{"compound": "wurtzite AlP", "space_group": "P63mc", "system": "at 6 GPa", "method": "AK13", "calculated band gap [eV]": 3.07, "lab value": "AlP (F-43m) at ambient pressure: band gap = 2.5 eV (4 K, excitonic edge of the indirect gap)"}
{"compound": "Cs2KInCl6", "space_group": "R-3, No. 148", "method": "HSE06", "calculated band gap [eV]": 5.08}
{"compound": "Ni2B", "space_group": "I4/mcm, No. 140", "system": "(001)-plane biaxial strain: +1%", "method": "WC", "calculated band gap [eV]": 0.00, "lab value": "unstrained Ni2B (I4/mcm): band gap = 0 eV (metallic, no gap)"}
{"compound": "RuNi3Al4", "space_group": "P4/mmm, No. 123", "method": "HSE06", "calculated band gap [eV]": 0.00}
{"compound": "SrCuAgSnSSe3", "space_group": "P1", "method": "HSE06", "calculated band gap [eV]": 1.17}
{"compound": "ZrNBr", "space_group": "R-3m", "method": "DD-r²SCANH+SOC", "calculated band gap [eV]": 2.81}
{"compound": "ScCo2BSi", "space_group": "I4mm", "method": "LDA (VWN)", "calculated band gap [eV]": 0.00}
{"compound": "Y6Hg2AlIn3", "space_group": "I4mm, No. 107", "method": "LDA", "calculated band gap [eV]": 0.00}